DFT results

Within r2SCAN+rVV10, CaSiN2 in Pbca is found to have a cell volume per atom of 12.0 Å³/atom. Experiment gives it a volume of 12.11 Å³/atom (150 K, diffraction).

Within revPBE, europium gallium selenide (EuGa₂Se₄) in Fddd is found to have a computed direct gap Eg^dir of 0.28 eV.

Within DFT-HSE06, beryl (Al₂Be₃Si₆O₁₈) is found to have a compression modulus of 186 GPa. In experiments on it, the bulk modulus is 181 GPa (beryl, single crystal, 298 K, adiabatic).

Within B3LYP, B2 CsCl is found to have a compression modulus of 14 GPa. In the lab, CsCl (Pm-3m) shows a bulk modulus of 18.2 GPa (CsCl type, 300 K, adiabatic).